ThAlGeSi (Cmcm, No. 63) was studied in r²SCAN, where its formation energy equals -0.4 eV atom⁻¹.
Within PBE, BaSi2 (Cmmm) is found to have a cell volume per atom of 25 Å^3/atom. In experiments on BaSi2 (P-3m1), the volume is 25.20 Å³/atom (diffraction).
the C dopant in Ga30In6N36 was studied in VASP (PBE+U), where its defect level above the VBM equals 0.9546 eV, its log10 of the hole-capture rate coefficient equals -9.00 cm³/s, its temperature of the DLTS peak maximum equals 496 K and its photoluminescence energy equals 1.35 eV.
The (0001) surface of Zn2HfS4 (P-3m1) was studied in r2SCAN+rVV10, where its E_surf equals 0.1 J m⁻².
Mg2Ni2Sn (P4/mbm, No. 127) was studied in r²SCAN, where its cell volume per atom equals 17 Å^3/atom.
Within our DFT code (PBE), Ir3Zn/Ru/Ir(111) at +2% strain, 50 °C is found to have a d-band center relative to the Fermi level of -1.98 eV, a minimum energy change for swapping with a second-layer atom of 0.03 eV, a CO adsorption energy E_ads of -1.96 eV, a M-CO stretch of top-site CO of 493 cm-1 and a C–O stretching wavenumber of CO adsorbed at a top site of 2020 cm-1.
Ho2NiPdSb2 (P-4m2, No. 115) (spin-unpolarized) was studied in r²SCAN, where its cell volume per atom equals 22 Å^3/atom.
Nb2MoO6(SeO4)2 (C2, No. 5) was studied in HSE06+D3, where its formation energy equals -1.5 eV atom⁻¹.